Ag2CdSiSSe3 (Cm); LDA (remark: doubtful: the gap is so narrow that the bands may be inverted); directionally averaged hole effective mass (harmonic mean): 0.672 m₀
Ir4Bi4Se3S (R3); PBEsol; calculated bandgap: 0.53 eV
ZrCuSn (P63mc), +1.5% biaxial strain in the (0001) plane; PET-OMAD-S (machine-learned potential); lowest optical phonon frequency at Γ (imaginary shown as negative): 97.81 cm-1
HfSn2S6 (R-3); rVV10; calculated Eg^dir: 0.704 eV
InAl2N3 (P3m1), P = 1.5 GPa; r2SCAN; relative volume variation: -0.814 %
Ca2PoTe (P4/mmm); r2SCAN; mean atomic volume: 33.7 Å^3/atom
BaMgPd2Ag2 (P-3m1); AM05; enthalpy of formation: -0.25 eV atom⁻¹
ZnAl6SiN8 (P-42m); PBEsol; incompressibility: 201 GPa
RbO3Cl (R3m), cell parameters taken from CsO3Cl; r2SCAN; average nearest-neighbor distance ⟨dNN⟩: 1.832 Å; average distance from the Rb site to its 19 nearest neighbors: 3.552 Å
Cu2ZnSiSSe3 (Cm), -0.8% (001) biaxial strain; r2SCAN+D3(BJ); mean atomic volume: 19.8 Å^3/atom
AuAlO2 (P6_3/mmc), cell parameters taken from AuRhO2; HSE12s; calculated bandgap: 1.99 eV
LaRu2BGe2 (P4/mmm); PBEsol; C44: 71.53 GPa; direction-averaged Drude plasma frequency: 3.967 eV; intraband plasma frequency ωp (E ∥ ab): 3.453 eV; ħω_p,c: 4.833 eV; (ρλ)_avg over directions: 16.13 10⁻¹⁶ Ω m²; bulk resistivity × MFP, basal plane: 19.69 10⁻¹⁶ Ω m²
Zn2SeTe (I-42d); PET-OMAD-S (machine-learned potential); lowest optical phonon frequency at Γ (imaginary shown as negative): 56.67 cm-1; κl,avg (300 K): 10.17 W/m·K; κL perpendicular to c at 300 K: 10.35 W/m·K; c-axis component of the lattice thermal conductivity tensor at 300 K: 9.803 W/m·K; Tr(κL)/3 at 300 K with zero isotopic mass variance: 10.51 W/m·K
C5N4 (R3c), P = 1 GPa; HSE06+D3; calculated bandgap: 7.40 eV
Pb2Fe2OS2F2 (I4/mmm), P = 6 GPa; PET-OMat-S (machine-learned potential) (remark: without LO-TO splitting); maximum zone-center phonon frequency (no LO-TO splitting): 576 cm-1
CdMg3S4 (Pmm2); PBEsol+D3(BJ); lowest optical phonon frequency at Γ (imaginary shown as negative): 56.38 cm-1; mean high-frequency relative permittivity: 4.580; zero-frequency electronic refractive index (directional average): 2.140
Ta2Nb5 (R-3m); PBEsol; mean atomic volume: 17.6 Å^3/atom
InNiBi (F-43m), cell parameters taken from InNiSb; PBEsol+DMFT; maximum long-time d-shell magnetic moment in the paramagnetic phase: 0.040 μB; largest equal-time local magnetic moment of any d shell: 0.931 μB; quasiparticle mass enhancement: 1.139
AsSeCl (P3m1), P = 4 GPa; PET-MAD-S 1.6+D3(BJ) (machine-learned potential); mean atomic volume: 21.5 Å^3/atom
Sb4O2S2TeSe (Cm); rVV10; mean atomic volume: 24.9 Å^3/atom
CsNaH4N2 (Pm); PBEsol; ρ: 2.469 g/cm³; average nearest-neighbor distance ⟨dNN⟩: 1.433 Å; a-axis length: 5.413 Å; b-axis lattice constant: 3.779 Å; cell length c: 6.588 Å; β (conventional cell): 110.3 °
Cs2PbBr4 (C2/m), -1% (010) biaxial strain; PBEsol; static dielectric constant κ: 11.8
CuSeO3 (P-1), at 4 GPa; r2SCAN+D3(BJ) (remark: not the ground state); mean atomic volume: 12.3 Å^3/atom; vs observed: CuSeO3 (P21/c) at ambient pressure: volume 13.36 Å³/atom (diffraction)
Al5NP4 (Imm2); PBEsol (remark: without LO-TO splitting); maximum zone-center phonon frequency (no LO-TO splitting): 647 cm-1
HgTlInSnBr4 (Cm); PET-MAD-S 1.6 (machine-learned potential); lowest optical phonon frequency at Γ (imaginary shown as negative): 12.74 cm-1
KLiGa2S4 (I-4); r2SCAN; mean atomic volume: 22.9 Å^3/atom
SrZn3Ga (I4mm); WC (remark: doubtful: it includes the strain energy of another functional's geometry); enthalpy of formation: -0.29 eV atom⁻¹
K2MgGeTe4 (I-42m); r2SCAN; enthalpy of formation: -0.86 eV atom⁻¹
Sc2ZrN3 (Immm), -1% uniaxial strain along [010]; HSE12s; mean atomic volume: 11.3 Å^3/atom
MgCd2HgSe4 (I-42m), -1.2% (001) biaxial strain; HSE06; ε⊥ (normal to the (001) plane): 1.629 %
HfNb (P21/m); PET-OMat-S (machine-learned potential); mean atomic volume: 20.2 Å^3/atom
CsCdP (P-6m2); HSE03; calculated bandgap: 0.78 eV